InY2AlN4 (space group P-4m2), +1% uniaxial strain along [100]
functional: GGA-PBE
theoretical minimum direct band gap: 0.831 eV

Be3ZnSe4 (space group R3m), lattice fixed to that of Be3ZnS4
functional: GGA-PBEsol
theoretical minimum direct band gap: 2.822 eV

ZrSnSi2O8 (space group Immm)
functional: GGA-PBEsol
theoretical minimum direct band gap: 2.402 eV

MgCdZnO3 (space group P-3m1)
functional: GW (G₀W₀@PBE)
theoretical minimum direct band gap: 2.249 eV

ordered W0.5Mo0.5S1.25Se0.75 (space group P3m1), (0001) in-plane biaxial strain of +1.2%
functional: HSE
theoretical minimum direct band gap: 1.117 eV

Ba3ZrTi2O9 (space group Cmmm), +3% strain applied along the [100] axis
functional: LAK
theoretical minimum direct band gap: 2.595 eV

Zr2PtNiSn2 (space group R3m), uniaxial strain ∥ [1-100]: +3%, transverse dimensions constant
functional: GGA-PBE
theoretical minimum direct band gap: 0.965 eV

Sn2HfGeN4 (space group Cm), +0.75% strain applied along the [100] axis
functional: HSE06@PBE
theoretical minimum direct band gap: 2.330 eV

ordered Mg0.25Zn0.75S (space group P3m1), lattice fixed to that of CdZn3S4
functional: GGA-PBEsol
theoretical minimum direct band gap: 2.136 eV
observed: Mg0.25Zn0.75S (alloy, P63mc): band gap 3.95 eV (film, 300 K, optical transmission)

ordered Hf0.5Zr0.5O2, ultrathin sheet, uniaxial ΔL/L_0 = +1% along the in-plane direction orthogonal to a shortest lattice vector
functional: HSE06@PBE
theoretical minimum direct band gap: 6.710 eV

In8P3As5 (space group Pm), +1% biaxial strain in the (001) plane
functional: r²SCAN
theoretical minimum direct band gap: 0.294 eV

layered hexagonal aluminum nitride
functional: HSE06@PBE
theoretical minimum direct band gap: 4.666 eV
observed: AlN (F-43m): smallest direct gap 5.93 eV (film, spectroscopic ellipsometry)